Computed values

r2SCAN gives Mg3CdZn4O8 [Pm] (+1.2% biaxial strain in the (001) plane) a cell volume per atom of 12.5 Å³ per atom.

r2SCAN predicts that CaLa2Te4 [I-42d] has a calculated smallest direct gap of 1.602 eV.

MACE-MPA-0 (machine-learned potential) gives Ti2TaC2Si [P63mc] (+0.75% biaxial strain in the (0001) plane) a cell volume per atom of 12.3 Å³ per atom.

PBE predicts that VRhCd2 [Fm-3m] (remark: doubtful) has a ΔE_f of 0.28 eV atom⁻¹.

PBEsol gives InGaAsSb [Pmm2] a cell volume per atom of 28.4 Å³ per atom.

mBJ predicts that Mg2AlGa3O8 [R-3m] has an effective mass of electrons of 0.40 m_0.

PBE predicts that TaCoP [Pnma] has a cell volume per atom of 12.7 Å³ per atom.

In the lab, unstrained TiO2 (P42/mnm) shows a volume of 10.39 Å³/atom (diffraction). Buckingham (force field) predicts that titania [P6222] (+2% biaxial strain in the (10-10) plane) has a cell volume per atom of 21.6 Å³ per atom.

HSE06@PBE predicts that Y2NF2Br [P-6m2] has a calculated E_gap of 4.07 eV.

r2SCAN predicts that PbAl2ZrO6 [I-42m] (at 15 GPa) has a cell volume per atom of 9.7 Å³ per atom.

CHGNet 0.3.0 (machine-learned potential) predicts that an isolated sheet of ZrSnSe2Te2 (+2.4% uniaxial strain along a shortest lattice vector) has an energy difference ΔE with respect to the unstrained lattice of 0.939 meV per atom and an in-plane uniaxial stress (+ tensile, − compressive) of 0.266 N/m.

LDA gives MnNi2SnS6 [Cm] (+1.5% biaxial strain in the (001) plane) a near-Fermi-level density of states (DOS, window half-width ≈ 0.2 eV) of 0.551 states/eV per atom.

PBE predicts that C14 Laves phase TaCo2 (spins alternating (11-20) planes) has a net magnetic moment μ of 0.00 Bohr magnetons per atom.

GW (G₀W₀@PBEsol) gives Ge4S2SeTe [Pm] (+2% biaxial strain in the (001) plane) a calculated smallest direct gap of 0.604 eV.

r2SCAN predicts that TaW [P2/m] (-0.5% uniaxial strain along [100]) has a near-Fermi-level density of states (DOS, window half-width ≈ 0.2 eV) of 0.731 states/eV per atom, an energy difference ΔE with respect to the unstrained lattice of 0.273 meV per atom and a uniaxial tensile stress (negative in compression) of -0.977 GPa.

LDA predicts that GeSiO4 [C2221] (+1% biaxial strain in the (010) plane, other dimensions held) has an energy difference ΔE with respect to the unstrained lattice of 0.438 meV per atom and an average in-plane normal stress (+ tensile, − compressive) of 0.509 GPa.